Q: What does HSE06 hybrid DFT give for the (100) surface plane of MgLaNO (Pca21, orthorhombic) (11.4 Å film)?
A: The VBM depth below vacuum is 4.02 eV.

Task: estimate the DFT (PBEsol) result for AlGaGe2O7 (Cc) (remark: doubtful).
Answer: harmonic average of the effective mass of holes over crystal directions 4.316 m_0

Task: estimate the DFT-LDA result for HfZr3Ti4As4 (Amm2) (remark: doubtful: it includes the strain energy of another functional's geometry).
Answer: mixing energy relative to ZrTiAs and HfTiAs in the I4/mmm structure 0.807 meV/atom

Q: What does DFT (PBEsol) give for a neutral Sn antisite on the Te site (next to 1 Sn and 2 Zr) in ZrSnTe4 (Imma, orthorhombic) (24-atom cell)?
A: The electronic density of states near the Fermi level (within about 0.4 eV) is 0.462 states/eV per atom.

Task: estimate the DFT (PBEsol) result for the (10-10) surface plane of Ti6Ga2As (P-62m, hexagonal) (6.0 Å film).
Answer: electron work function 4.11 eV

Q: What does DFT (PBEsol) give for the (001) surface plane of FePt2 (I41/amd, tetragonal) (23.0 Å film)?
A: The net magnetization is 1.23 Bohr magnetons per atom.

Q: What does r2SCAN meta-GGA give for a neutral interstitial Li atom in TeSO4 (Cc, monoclinic) (24-atom cell, from the pure elements)?
A: The E_f is -1.04 eV.

Task: estimate the BEEF-vdW result for TiTaWAl (F-43m, cubic).
Answer: electronic density of states near the Fermi level (within about 0.4 eV) 0.659 states/eV per atom

Q: What does r2SCAN+D3(BJ) give for IrO2 (P42/mnm)?
A: The cell volume per atom is 10.5 Å³/atom.
As measured, it has a volume of 10.68 Å³/atom (diffraction).

Q: What does DFT (PBEsol) give for Mg5S3TeSe (Imm2, orthorhombic)?
A: The incompressibility is 67 GPa.

Q: What does OFR2 give for the neutral O self-interstitial in Ti4Cu3O12 (Im-3, cubic) (38-atom cell, from the pure elements) (remark: doubtful: it includes the strain energy of another functional's geometry)?
A: The E_f is 1.50 eV.

Task: estimate the r2SCAN meta-GGA result for M-YTaO4.
Answer: average bond length from Y to its 8 closest atoms 2.363 Å